DFT results

* W$_{3}$NbC$_{2}$Si$_{2}$ in P3m1, no. 156: HSE12s+SOC density of states within about 0.2 eV of the Fermi level 0.382 states/eV per atom
* Hf$_{2}$S in P6$_{3}$/mmc, no. 194, -1.5% (0001) biaxial strain: HSE06 (remark: doubtful) density of states within about 0.2 eV of the Fermi level 0.387 states/eV per atom
* V4C2SSe in P-6m2: PBEsol density of states within about 0.2 eV of the Fermi level 0.649 states/eV per atom, shear modulus (Hill average) 109.1 GPa, Young's modulus (Hill average) 278.7 GPa, elastic constant C11 342.3 GPa, elastic constant C12 103.7 GPa, elastic constant C13 162.6 GPa
* V$_{3}$PdN in Pm$\bar{3}$m, no. 221: r2SCAN density of states within about 0.2 eV of the Fermi level 0.901 states/eV per atom, Drude plasma energy (mean over directions) 3.870 eV, resistivity times mean free path, ρλ (mean over directions) 9.482 10⁻¹⁶ Ω m²
* Ti3TaIn2 in P4/mmm, at 2.5 GPa: HSE06 density of states within about 0.2 eV of the Fermi level 0.331 states/eV per atom
* MnIn in P4/mmm, no. 123: PBEsol density of states within about 0.2 eV of the Fermi level 0.642 states/eV per atom, mean Fermi velocity 4.237 10⁵ m/s, spin polarisation near the Fermi level -23.87 %, largest spin moment on one atom 2.887 μB
* NbWV$_{2}$Si$_{4}$ in Pmm2, no. 25: r2SCAN density of states within about 0.2 eV of the Fermi level 0.517 states/eV per atom
* Hf$_{3}$SSe$_{4}$Te in P3m1, no. 156, -0.5% strain applied along the [11$\bar{2}$0] axis: r2SCAN+D3(BJ) density of states within about 0.2 eV of the Fermi level 0.152 states/eV per atom, energy relative to the unstrained cell 0.230 meV/atom, uniaxial stress, positive in tension -0.582 GPa
* LaRh$_{3}$Ga$_{2}$ in P6/mmm, no. 191: LDA (VWN) (remark: doubtful) density of states within about 0.2 eV of the Fermi level 0.581 states/eV per atom
* cubic ReO$_{3}$, 3 GPa: r2SCAN density of states within about 0.2 eV of the Fermi level 0.206 states/eV per atom, mean Fermi velocity 9.198 10⁵ m/s, Drude plasma energy (mean over directions) 5.936 eV, resistivity times mean free path, ρλ (mean over directions) 12.82 10⁻¹⁶ Ω m²; vs observed: ReO3 (Pm-3m) at ambient pressure: plasma energy = 5.5 eV
* TiMo5 in Cmmm: optPBE-vdW density of states within about 0.2 eV of the Fermi level 0.603 states/eV per atom
* Heusler Rh2CuSn in Fm-3m: rSCAN density of states within about 0.2 eV of the Fermi level 0.382 states/eV per atom, mean Fermi velocity 5.390 10⁵ m/s
* La$_{6}$As$_{3}$P in Cm, no. 8, +1.5% strain applied along the [100] axis: HISS density of states within about 0.2 eV of the Fermi level 0.430 states/eV per atom, energy relative to the unstrained cell 1.371 meV/atom, uniaxial stress, positive in tension 0.854 GPa
* InCu$_{2}$SiS$_{4}$ in I$\bar{4}$2m, no. 121, fixed AuCu$_{2}$SiS$_{4}$ cell: LDA density of states within about 0.2 eV of the Fermi level 0.238 states/eV per atom
* WC-type MoN in P-6m2, +1.2% shear strain between [11-20] and [0001]: revTPSS density of states within about 0.2 eV of the Fermi level 0.551 states/eV per atom, mean Fermi velocity 6.289 10⁵ m/s, energy relative to the unstrained cell 0.505 meV/atom, shear stress 1.417 GPa
* In$_{2}$Al$_{2}$PSb$_{3}$ in R3m, no. 160, -2% (0001) biaxial strain: r2SCAN density of states within about 0.2 eV of the Fermi level 0.032 states/eV per atom, energy relative to the unstrained cell 8.378 meV/atom, mean in-plane stress, positive in tension -2.322 GPa
* Al$_{2}$ScPd$_{2}$ in C2/m, no. 12: r2SCAN density of states within about 0.2 eV of the Fermi level 0.352 states/eV per atom
* AuAl in P213, on the lattice of PtAl: r2SCAN density of states within about 0.2 eV of the Fermi level 0.175 states/eV per atom
* CoMnO3 in R-3: optPBE-vdW density of states within about 0.2 eV of the Fermi level 0.594 states/eV per atom, largest spin moment on one atom 2.597 μB
* Sr$_{2}$PtPd in Fm$\bar{3}$m, no. 225: OFR2 density of states within about 0.2 eV of the Fermi level 0.155 states/eV per atom
* tetragonal rutile VO$_{2}$: WC density of states within about 0.2 eV of the Fermi level 0.514 states/eV per atom, spin polarisation near the Fermi level 89.74 %, largest spin moment on one atom 0.895 μB
* MgP in P$\bar{6}$m2, no. 187: r2SCAN density of states within about 0.2 eV of the Fermi level 0.175 states/eV per atom
* FePd$_{3}$Al$_{4}$ in P4/mmm, no. 123: HSE06 density of states within about 0.2 eV of the Fermi level 0.252 states/eV per atom, shear modulus (Hill average) 85.11 GPa, Young's modulus (Hill average) 219.5 GPa, elastic constant C11 271.2 GPa, elastic constant C12 115.8 GPa, elastic constant C13 136.3 GPa
* La4Au2O in I4/mmm: r2SCAN density of states within about 0.2 eV of the Fermi level 0.811 states/eV per atom